Computed values

PBE0 predicts that half-Heusler HfPtSn has a calculated least direct gap of 3.13 eV.
HSE06+D3 predicts that SrHfO₃ (Pnma, #62) has an energy of formation of -3.57 eV per atom. Experimentally, SrHfO3 (Pnma) has a formation enthalpy of -1784 kJ/mol, or -3.697 eV/atom (298 K, Kubaschewski's thermochemical tables).